- BeZnO2 in P3m1, -0.5% uniaxial strain along [1-100]: PBE static dielectric constant 10.2
- HfSiC2 in P6_3mc, no. 186, biaxial ε_∥ = +1.5%, (0001) plane: PBE (remark: doubtful) static dielectric constant 16.1
- AlGaN2 in P3m1: PBE static dielectric constant 9.7
- BSbO4 in I4_1/amd, no. 141: PBEsol static dielectric constant 12.2
- LuTaO4 in Pc, no. 7: PBEsol static dielectric constant 20.7 [measured: LuTaO4 (M'-type fergusonite, P2/a, P2/c): static permittivity 16.2 (ceramic, 300 K, infrared reflectivity fit)]
- ScCu2GaO4 in P-3m1, no. 164, pressure: 3 GPa: PBEsol static dielectric constant 11.7
- B1 TlCl: PBE static dielectric constant 22.0 [measured: TlCl (Pm-3m): static permittivity 32.6 (290 K)]
- SD-Li2PNO2: PBEsol static dielectric constant 6.5